DFT results

| formula | space group | system | theory | remark | result | lab value |
|---|---|---|---|---|---|---|
| Ca2Pd3 | Cmce | (110) surface, 9.4 Å film | r2SCAN meta-GGA | - | work function 3.53 eV | - |
| monoclinic Ta3Nb2VC6 | #12 | neutral C monovacancy (site 2 of 2), 36-atom cell, from the pure elements | r2SCAN meta-GGA | - | formation energy 0.47 eV | - |
| rhombohedral Y2Rh3Au | #166 | - | HSE06 hybrid DFT | - | density of states within about 0.4 eV of the Fermi level 0.607 states/eV per atom | - |
| hexagonal Ti3C2Si | #194 | Si-site Sb, 1 in 8 | HSE06 hybrid DFT | - | density of states within about 0.4 eV of the Fermi level 0.255 states/eV per atom | - |
| orthorhombic Fr4AuCl3 | #65 | - | CAM-B3LYP | - | calculated widest gap near the Fermi level 6.249 eV; calculated gap between filled and empty levels 6.249 eV | - |
| tetragonal Sn2TiO4 | #135 | Ti-site W, 1 in 4 | HISS | doubtful: the moment doesn't fit the electron count, so bands are partly filled on this k-mesh | calculated widest gap near the Fermi level 0.245 eV; calculated gap between filled and empty levels 0.000 eV; net spin moment of the cell 1 μB; largest spin moment on one atom 0.454 μB | Sn2TiO4 (P42/mbc): optical gap = 1.5 eV (roughly, the onset of the photovoltage, at an unstated temperature, by surface photovoltage spectroscopy, on a powder) |
| (100) tetragonal CuGaAl surface | #129 | 10.2 Å film | r2SCAN+D3(BJ) | - | surface energy 1.50 J/m² | - |
| hexagonal Sr3PtGa3Ge2 | #189 | - | N12 | doubtful | density of states within about 0.2 eV of the Fermi level 0.368 states/eV per atom | - |
| (100) tetragonal AuAg2SiSe4 surface | #121 | 5.8 Å film | BEEF-vdW | - | work function 6.01 eV | - |
| (100) tetragonal Ni7Al surface | #139 | 5.2 Å film | PET-OMat-S (machine-learned potential) | - | surface energy 2.37 J/m² | - |
| trigonal ordered Ge1.5Si3.5C | #156 | neutral Si monovacancy (site 7 of 7), 48-atom cell, from the pure elements | DFT (PBEsol) | - | formation energy 3.15 eV | - |
| tetragonal BaSrLa2F10 | #139 | - | EV93 | doubtful | hole mass (harmonic mean over directions) 3.496 m_e | - |
| hexagonal Hf4ZnInN2 | #187 | Zn-site Ni, 1 in 4 | MACE-MPA-0 (machine-learned potential) | - | substitution energy 0.25 eV | - |
| Sn2PtS4Se2 | - | neutral S vacancy (site 2 of 4) in a sheet, 27-atom cell | r2SCAN meta-GGA | - | calculated widest gap near the Fermi level 0.695 eV; calculated gap between filled and empty levels 0.695 eV | - |
| GaAlNP | Pmn21 | neutral N interstitial, 32-atom cell | DFT (PBEsol) | doubtful: the moment doesn't fit the electron count, so bands are partly filled on this k-mesh | calculated gap between filled and empty levels 0.000 eV | - |
| (10-11) rhombohedral Fe8Al3 surface | #166 | 10.3 Å film | r2SCAN meta-GGA | - | density of states within about 0.2 eV of the Fermi level 0.637 states/eV per atom; spin polarisation near the Fermi level -45.34 %; largest spin moment on one atom 2.860 μB | - |